Computed values

Ni4KAs2 (0001) (space group R-3m), slab: large
functional: learned potential, on a structure that it relaxed and DFT didn't
adsorption energy of H by a learned potential, on a structure that it relaxed and DFT didn't: -0.08 eV
adsorption energy of CO by a learned potential, on a structure that it relaxed and DFT didn't: -0.98 eV
adsorption energy of H less that of CO by a learned potential, on a structure that it relaxed and DFT didn't: 0.90 eV

Ba9As2Se6 (space group C2/m)
functional: r2SCAN
volume: 38.1 Å³ per atom

Ta2Sr3O8 (space group C2/c)
functional: PBEsol ΔSCF, scaled to measurement
estimated energy of Ce³⁺'s lowest 4f-5d absorption: 3.18 eV

Ga15In16Si2P31 (space group Pm)
functional: r2SCANh
calculated band gap with spin-orbit coupling: 0.66 eV
density: 4.44 g/cm³
energy above competing phases: 53 meV/atom

Zn2NiO4 (space group P4122)
functional: r2SCAN+U
shear modulus: 71 GPa
Young's modulus: 188 GPa

Al2Ga2Ge4TeSe3 (001) (space group P2/m)
functional: band alignment (HSE06, as a correction to r2SCAN+rVV10)
limiting barrier from rutile TiO2 by HSE06: -3.41 eV
barrier for holes from rutile TiO2 by HSE06: -3.41 eV
barrier for electrons from rutile TiO2 by HSE06 at the most stable face: 1.32 eV

Ta3Sc5N10 (space group C2/m)
functional: r2SCAN
net moment: 0.00 μB per atom

Ga3Ni3Ge4 (space group Im-3m), hydrogen at an interstitial site (H_i)
functional: r2SCAN
remark: in a cell of 20 atoms
binding energy of one added H atom: -0.96 eV
volume that one added H atom takes up: 5.5 Å³

Sc3Gd13O24 (space group R-3), site: Gd1
functional: an estimate of Ce³⁺'s light (PBEsol ΔSCF and a learned potential's force constants, scaled to measurement)
estimated energy of Ce³⁺'s 5d-4f emission: 1.80 eV

Pt2Mg2Sr (space group I4/mmm)
functional: r2SCAN
shear modulus: 31 GPa
Young's modulus: 82 GPa

InPdNiMg (space group F-43m)
functional: r2SCAN
volume: 15.6 Å³ per atom

In2Mg3Cl8 (space group P63mc)
functional: r2SCAN+rVV10
bulk modulus: 14 GPa

cotunnite HfO2 (space group Pnma)
functional: HSE06
calculated band gap: 4.98 eV
measured: HfO2 (phase not stated): band gap 5.8 eV

GaInPd (space group F-43m)
functional: r2SCAN
bulk modulus: 98 GPa

ordered Mg0.5Cd0.5S (space group P-4m2)
functional: derived from HSE06, and from the study of doping limits (r2SCAN, against HSE06's band edges)
span between the two doping limits: 3.30 eV

La3GeTe2 (space group P-3m1)
functional: r2SCAN+D4
energy of formation: -1.62 eV per atom